Computed values

* Ba1 Cu1 F1 Te1 (P4/nmm): DFT (LDA) computed smallest valence-to-conduction band gap at the same k-point 0.778 eV; vs lab value: band gap 2.3 eV